When ordered Cd₀.₂₅Hg₀.₇₅S [Pc] is calculated with Stillinger-Weber (force field), the volume is 25.1 Å³ per atom.

We ran WC on Al₃CoPt₂ [P4/mmm] and found that its volume is 13.4 Å³ per atom.

We ran PET-MAD-S 1.6 (machine-learned potential) on SnInNiPd [P4mm] and found that its volume is 17.6 Å³ per atom.

We ran MS2 on SnSiC2 [Pmm2] and found that its volume is 14.8 Å³ per atom.

We ran PBEsol on MnLaSiN [P4/nmm] (-1.2% uniaxial strain along [001]) and found that its volume is 15.1 Å³ per atom.

When Al₂NiMn₂B₂ [Cmmm] is calculated with PBEsol, the volume is 9.8 Å³ per atom.

When C₄Cl₃CoO₄Si [R3] (-0.75% uniaxial strain along [11-20]) is calculated with r2SCAN+rVV10, the volume is 18.4 Å³ per atom.

We ran r²SCAN on Ga₂MgSiAs₄ [Aem2] and found that its volume is 23.1 Å³ per atom.

We ran HSE06 on magnesium metagermanate [R3] (R3 order with 62% unlike pairs) and found that its volume is 9.7 Å³ per atom. Experimentally, MgGeO3 (C2/c) has a volume of 10.88 Å³/atom (293 K, diffraction).

We ran MACE-MPA-0 (machine-learned potential) on LaPt2Si2 [I4/mmm] and found that its volume is 18.4 Å³ per atom.

When CaTeSe₂ [P4mm] is calculated with LDA, the volume is 25.5 Å³ per atom.

We ran MACE-MPA-0 (machine-learned potential) on TaBiCa₂O₆ [Fm3̄m] and found that its volume is 15.7 Å³ per atom.

We ran MS2 on B2 RuAl [Pm-3m] and found that its volume is 13.3 Å³ per atom. When it is measured, the volume is 13.39 Å³/atom (diffraction).

When AlFeNd₃S₇ [P6₃] is calculated with PBE, the volume is 21.6 Å³ per atom.

When VNbWRu3 [P4mm] (+0.8% biaxial strain in the (001) plane) is calculated with PBEsol, the volume is 14.5 Å³ per atom.

We ran MACE-MPA-0 (machine-learned potential) on CoMo₅ [C2/m] and found that its volume is 15.1 Å³ per atom.

We ran r²SCAN on GaIn₅P₄Sb₂ [Cm] (+1.6% biaxial strain in the (001) plane) and found that its volume is 28.1 Å³ per atom.

When scandium oxide fluoride [Pmmn] is calculated with SevenNet-0+D3(BJ) (machine-learned potential), the volume is 12.0 Å³ per atom. As measured, ScOF (P21/c) has a volume of 11.46 Å³/atom (diffraction).

When SnNd₂LaO [P4/mmm] (+2% biaxial strain in the (001) plane) is calculated with PBEsol, the volume is 24.2 Å³ per atom.

When Au6Pt5 [Immm] is calculated with MACE-MPA-0 (machine-learned potential) (remark: doubtful: it relaxed to a cell whose proportions differ from the given one's by over 8%), the volume is 17.7 Å³ per atom.

We ran rev-vdW-DF2 on PtSn₂S₃Se₃ [P3m1] (-0.8% biaxial strain in the (0001) plane) and found that its volume is 22.8 Å³ per atom.

When PbInScCl₆ [P312] is calculated with PBEsol, the volume is 30.7 Å³ per atom.

When elemental iron [Fm3̄m] is calculated with rVV10, the volume is 10.7 Å³ per atom. Experimentally, it has a volume of 11.58 Å³/atom (diffraction).

When Ga₂Hg₂Sr [P4/nmm] is calculated with PET-OMat-S (machine-learned potential), the volume is 25.1 Å³ per atom.